Computed values

## Nb4AsP3 (C2), biaxial ε∥ = +1.5%, (001) plane
PBEsol results
calculated band gap Eg: 0.00 eV

## Na2YBiSe4 (P2/m)
SOGGA11 results
average volume per atom: 27.1 Å³ per atom

## BaTeSe2 (P4mm), biaxial ε∥ = -1%, (001) plane
HSE06 results
remark: doubtful: the k-mesh, or the interpolation on it, may be too coarse
D(E) averaged from about 0.2 eV below to about 0.2 eV above EF: 0.144 states/eV per atom

## Cs2KAt3 (P-3m1)
TM results
electron band mass: 0.29 m_e

## V2B3 (Cmcm), biaxial ε∥ = +2%, (001) plane
PBEsol results
remark: without LO-TO splitting
highest optical phonon frequency at Γ: 932 cm-1

## Cs2MgPbSe4 (I-42m)
PBEsol results
average volume per atom: 32.5 Å³ per atom

## CaO2 (Immm)
PBEsol results
remark: without LO-TO splitting
highest optical phonon frequency at Γ: 908 cm-1

## KAgTl2O2 (Cm)
PBEsol results
heat of formation: -0.59 eV per atom

## CuTaO3 (R-3)
mTASK results
calculated lowest direct bandgap: 2.009 eV
measured: CuTaO3 (R-3c): band gap = 2.23 eV (powder, diffuse reflectance)

## BeAl2Te2Se2 (P1)
PBEsol results
static εr: 9.8

## Fe7Al2 (P-3m1)
HSE06 results
D(E) averaged from about 0.2 eV below to about 0.2 eV above EF: 0.317 states/eV per atom
spin polarization near the Fermi level: -20.54 %
maximum local spin moment: 3.039 Bohr magnetons

## Co4S3OCl4 (P3m1)
BEEF-vdW results
heat of formation: -0.57 eV per atom